Calculated properties

With r2SCAN meta-GGA, we obtain for Fe3AlN4 in P-43m a density of 4.76 g/cm3, a decomposition energy ΔEd (compound minus competing phases) of 58 meV per atom and an E_coh of 5.06 eV per atom.
With r2SCAN+rVV10, we obtain for AsCu3P in P-3m1 an average volume per atom of 15.3 A^3/atom.
Calculations on O8SSc2Se2Zr4 in P3m1 with diffusion Monte Carlo on cohesion (with LDA's fixed nodes) yield an atomisation energy per atom calculated with diffusion QMC of 6.90 eV per atom.
Calculations on WIr12In3B2 in P-4m2 with r2SCAN meta-GGA (remark: with spin-orbit coupling) yield a decomposition energy ΔEd (compound minus competing phases) of 33 meV per atom.
Calculations on CoPd3Se4 in P4_2/m with r2SCAN meta-GGA yield an average volume per atom of 19.5 A^3/atom.
Calculations on CoRhZn2 in I4/mmm (double counting: fixed, bands: r2scan, kelvin: 600) with r2SCAN+DMFT at 600 K with a fixed double counting yield a share of the density of states projected onto magnetic ions at the poorer gap edge in dynamical mean-field theory (0 if there is no gap or a wide band sets it) of 0.00 %.
As measured, Y2Ti2O7 (Fd-3m) has a bulk modulus of 204 GPa (high-pressure X-ray diffraction). With r2SCAN meta-GGA, we obtain for yttrium dititanate in C2/m a bulk modulus of 128 GPa.
Calculations on Al2CoSe4 in P2_1/c with r2SCAN+rVV10 yield an average volume per atom of 22.6 A^3/atom.